DFT results

compound & symmetry & case & method & remark & result & experimental value \\
\hline
Mo$_3$(P$_2$O$_7$)$_2$ & P1 & - & r²SCAN+U & - & E$_{form}$ -2.3 eV atom⁻¹ & - \\
La$_{10}$Si$_8$O$_3$ & P6/mmm & - & r²SCAN & - & density ρ 5.65 g/cm3; energy relative to competing phases 8 meV per atom; cohesive energy (E$_{coh}$) 5.54 eV atom⁻¹; electronic density of states at the Fermi level N(E$_F$) 0.50 per eV per atom & - \\
Sr$_8$Bi$_3$SbO$_{18}$ & P$\bar{1}$ & - & r²SCAN & - & density ρ 6.34 g/cm3; energy relative to competing phases 11 meV per atom; cohesive energy (E$_{coh}$) 4.77 eV atom⁻¹ & - \\
BaV2O6 & Pbcn & - & HSE06 & - & computed bandgap energy 3.9 eV & - \\
LaTa$_2$W$_2$O$_{11}$ClF & P2$_1$/m & - & r²SCAN+D4 & the magnetic order is undecided & maximum local magnetic moment 0.14 Bohr magnetons; spontaneous magnetization 0.03 T; absolute spin polarisation at the Fermi level 76 % & - \\
fergusonite holmium tantalate & C2/c & - & r²SCAN & - & G 80 GPa; E-modulus 207 GPa & - \\
Zn$_3$TeO$_4$F$_4$ & P2/c & - & r²SCAN+rVV10 & - & G 53 GPa; E-modulus 140 GPa & - \\
NH$_4$RbCd$_2$F$_6$ & Pmn2$_1$ & - & r²SCAN+rVV10 & - & G 23 GPa; E-modulus 62 GPa & - \\
cadmium selenate & I$\bar{4}$ & - & a learned potential, on a structure that the potential relaxed and DFT didn't & - & mean atomic volume of the structure optimised with a machine-learned potential and not with DFT 15.67 Å3/atom; MLIP formation energy (MLIP-relaxed structure, no DFT relaxation) -1.002 eV atom⁻¹; MLIP energy above competing phases (MLIP-relaxed structure, no DFT relaxation) 93 meV per atom & CdSeO4 (phase not stated): formation enthalpy -151.3 kcal/mol, or -1.094 eV/atom (298 K) \\
HfGeO4 & C2 & - & r²SCAN & - & E$_{form}$ -2.8 eV atom⁻¹ & - \\
CsHfReN$_4$ & Pna2$_1$ & - & HSE06 & - & computed E$_g$ (direct) 3.00 eV & - \\
NaY2BiS2 & P-3m1 & (0001) surface & r²SCAN & may be polar & surface energy 0.8 J/m^2 & - \\
KNaBaO$_2$ & P2$_1$/m & - & r²SCAN+rVV10 & - & cell volume per atom 19 Å3/atom & - \\
SrFeO4 & P21/c & - & r²SCAN & - & G 28 GPa; E-modulus 72 GPa & - \\
FrBO$_2$ & Pnma & - & r²SCAN+rVV10 & - & cell volume per atom 19 Å3/atom & - \\
CoReN$_2$ & P$\bar{6}$m2 & - & r²SCAN & - & cell volume per atom 11 Å3/atom & - \\
Hf$_5$AgHg$_2$ & P4$_2$/mcm & - & r²SCAN & - & E$_{form}$ 0.0 eV atom⁻¹ & - \\
FeGa3 & P42/mnm & - & r²SCAN+rVV10 & - & cell volume per atom 15 Å3/atom & volume 16.07 Å³/atom (diffraction) \\
Sn$_5$O$_8$ & Pca2$_1$ & - & r²SCAN+rVV10 & - & density ρ 6.67 g/cm3; energy relative to competing phases 35 meV per atom; cohesive energy (E$_{coh}$) 4.85 eV atom⁻¹ & - \\
Zr8Ni9Sn8 & F-43m & - & r²SCAN & - & computed bandgap energy 0.0 eV & - \\
KY2Bi20Cu12O24Se10 & P4mm & (001) surface & RPBE & on the K side of (001), next to Cu & RPBE energy barrier for dissociative chemisorption of CO$_2$(g) 0.65 eV; transition-state energy E$_{TS}$ for dissociative adsorption of CO$_2$ with the RPBE functional 0.65 eV; RPBE dissociative adsorption energy of CO$_2$ (adjacent fragments) 0.60 eV & - \\
(10$\bar{1}$2) Sr$_7$Mg$_2$Sb$_2$Te$_6$ surface & P$\bar{3}$m1 & - & r²SCAN+rVV10 & - & surface energy 0.6 J/m^2 & - \\
LiCu$_{15}$InB$_{15}$S$_{32}$ & P1 & - & B3LYP & - & energy relative to competing phases 94 meV per atom & - \\
Rb$_8$K$_6$Si$_4$Te$_3$F$_{24}$ & R$\bar{3}$m & - & r²SCAN & - & density ρ 3.08 g/cm3; cohesive energy (E$_{coh}$) 4.26 eV atom⁻¹ & - \\